{"formula": "rhombohedral cesium hexafluoroosmate(V)", "sg": "R-3", "xc": "HSE06", "density [g/cm³]": 4.609, "mean distance to the nearest neighbour [Å]": 2.045, "lattice constant a [Å]": 8.123, "lattice constant c [Å]": 8.268, "mean distance from the Cs site to its 12 nearest neighbours [Å]": 3.294, "measured": "a = 7.85 Å (powder XRD)"}